First-principles data

Calculations on neutral interstitial Ag in trigonal AgScGe (space group P31m, No. 157) (periodic cell with 27 atoms) with r2SCAN+D3(BJ)-ATM yield a density of states N(E) averaged over approximately E_F ± 0.4 eV of 0.328 states/eV per atom.
Calculations on a neutral Te vacancy (next to 2 Bi and 1 Sb) in a sheet of BiSbTe3 (20-atom cell) with HSE06 (remark: doubtful) yield a theoretical largest eigenvalue gap in the neighborhood of the Fermi level of 0.713 eV.
With SCAN, we obtain for rhombohedral InAlSbBi(11-20) surface (space group R3m, No. 160) (4.6 Å thin film) an EA of 3.83 eV.
With MACE-MPA-0 (machine-learned potential), we obtain for trigonal CuCo2(11-20) surface (space group P-3m1, No. 164) (6.2 Å thin film) a surface energy γ of 2.16 J/m².
Calculations on trigonal AlGaInAs3(11-20) surface (space group P3m1, No. 156) (8.2 Å thin film) with PBEsol yield a surface energy γ of 0.63 J/m².
With PBEsol, we obtain for a substitutional Pb impurity at the Zr site (3-fold site) in hexagonal MoZrN2 (space group P-6, No. 174) (11.1% Pb substitution) a density of states N(E) averaged over approximately E_F ± 0.4 eV of 0.282 states/eV per atom.
With rev-vdW-DF2, we obtain for rhombohedral SnSb2Se2Te2 (space group R3m, No. 160) a theoretical largest eigenvalue gap in the neighborhood of the Fermi level of 0.317 eV and a theoretical occupied-unoccupied gap of 0.317 eV.
Calculations on monoclinic ordered In0.25Ga0.75P0.5As0.5(010) surface (space group Cm, No. 8) (6.0 Å thin film) with HSE06@PBE yield an EA of 4.59 eV.
With PBEsol, we obtain for Bi substituting for Ti in Ba2TiSnO6 (space group Amm2) (1 in 4) a lattice parameter a of 8.186 Å, a b-axis lattice constant of 5.844 Å, a c-axis lattice parameter of 5.852 Å, a mean dopant-site bond length (CN = 4) of 2.173 Å and a volume change per atom of 3.140 %.
Calculations on triclinic ordered Sb2Se1.25S0.25Te1.5 (space group P1, No. 1) with LDA (remark: doubtful: it includes the strain energy of another functional's geometry) yield an E_f of -0.14 eV atom⁻¹.
With r2SCAN, we obtain for monoclinic ordered Ga0.4Al0.6As(11-20) surface (space group Cm, No. 8) (8.0 Å thin film) a ⟨d_NN⟩ of 2.432 Å, a vertical distance between the film's topmost and bottommost nuclei of 6.514 Å and a shortest nearest-neighbor distance of 2.419 Å.
When SnO2 (rutile, P42/mnm) is measured, the ionisation energy is 8.5 eV. Calculations on the (100) surface of rutile SnO2 (space group P42/mnm) (11.9 Å film) with PBEsol yield an E_vac − E_VBM of 8.05 eV.